Calculated properties

compound & space group & case & theory & remark & result & expt. \\
\hline
monoclinic LaYO$_{2}$(O$_{2}$) & Cm, #8 & (201)-oriented surface & r²SCAN & - & surface energy 0.91 J/m² & - \\
zincblende aluminum antimonide & - & - & TASK & - & computed excess of the least direct gap over the band gap in TASK 0.95 eV & - \\
monoclinic Ti$_{3}$O$_{5}$ (trititanium pentoxide) & C2/m, #12 & (110)-oriented surface & r²SCAN & - & work function 3.88 eV & - \\
cubic Mn-Ni-Sn compound MnNiSn & F$\bar{4}$3m, #216 & - & r²SCAN & - & volume 17.1 Å³ per atom & - \\
triclinic Sc$_{4}$Ga$_{4}$O$_{11}$ (scandium gallium oxide) & P1, #1 & - & HSE & - & computed least direct gap 3.00 eV & - \\
orthorhombic Ca-Mg-Au compound CaMg$_{3}$Au$_{2}$ & Pmc2$_{1}$, #26 & - & r²SCAN & - & magnetic moment 0.00 μB per atom & - \\
monoclinic CaBe$_{2}$Se$_{3}$ (calcium beryllium selenide) & Cc, #9 & - & HSE & - & volume 20.6 Å³ per atom & - \\
tetragonal CsRbO$_{6}$ (cesium rubidium oxide) & I4/mcm, #140 & - & r2SCAN+rVV10 & - & density 3.41 g/cm³; cohesive energy 3.03 eV/atom & - \\
rhombohedral Ag$_{2}$GeTeO$_{6}$ & R3, #146 & - & r2SCAN with the gap of HSE06, with independent particles & - & highest principal long-wave refractive index 2.02; energy of the single oscillator that stands for its dispersion 7.5 eV & - \\
rhombohedral GaS (gallium(II) sulfide) & R$\bar{3}$m, #166 & - & HSE06+D3 & - & volume 20.9 Å³ per atom & GaS (P63/mmc): volume = 21.57 Å³/atom (diffraction) \\
monoclinic GaVO$_{4}$ (gallium vanadate) & P2/c, #13 & - & r²SCAN & - & volume 9.6 Å³ per atom & - \\
hexagonal RbCa(CO$_{3}$)F (rubidium calcium carbonate fluoride) & P$\bar{6}$2m, #189 & - & r²SCAN & - & formation energy -2.62 eV per atom & - \\
Al6WO12 & R-3 & temperature: 300, mass of: W, mass: 96.0 & Boltzmann equation in r2SCAN, with W's mass set to 96 & - & mean lattice thermal conductivity at 300 K by the Boltzmann equation in r2SCAN, with one element's mass changed 7.43 W/(m K); lattice thermal conductivity in its best direction at 300 K by the Boltzmann equation in r2SCAN, with one element's mass changed 8.13 W/(m K); lattice thermal conductivity in its worst direction at 300 K by the Boltzmann equation in r2SCAN, with one element's mass changed 7.07 W/(m K); ratio of the best direction's lattice thermal conductivity to the worst's at 300 K by the Boltzmann equation in r2SCAN, with one element's mass changed 1.15; mean lattice thermal conductivity with one isotope of each element at 300 K by the Boltzmann equation in r2SCAN, with one element's mass changed 7.43 W/(m K); mean width of the phonons, as a share of their frequency, at 300 K by the Boltzmann equation in r2SCAN, with one element's mass changed 2.30 % & - \\
HgZn2Se3 & Cc & - & r2SCAN+rVV10 & - & density 6.45 g/cm³; energy above competing phases 15 meV/atom; cohesive energy 2.66 eV/atom & - \\
Bi8Te3 & R-3m & - & HSE06+D3 & without scattering by electrons, k-mesh untested; metallic, and in good metals electrons carry most of the heat; the lattice part leaves out scattering by electrons, so may be too high & lattice thermal conductivity along a at 300 K by the Boltzmann equation in HSE06 2.91 W/(m K); lattice thermal conductivity along b at 300 K by the Boltzmann equation in HSE06 2.91 W/(m K); lattice thermal conductivity along c at 300 K by the Boltzmann equation in HSE06 2.65 W/(m K); lattice thermal conductivity in its best direction at 300 K by the Boltzmann equation in HSE06 2.91 W/(m K); mean lattice thermal conductivity with one isotope of each element at 300 K by the Boltzmann equation in HSE06 2.83 W/(m K) & - \\
Sc7Ga2Te2 & C2/m & wavelength: 633, thickness: 10 & r2SCAN+rVV10, from the optical spectrum & - & plasma energy of the free electrons 1.56 eV & - \\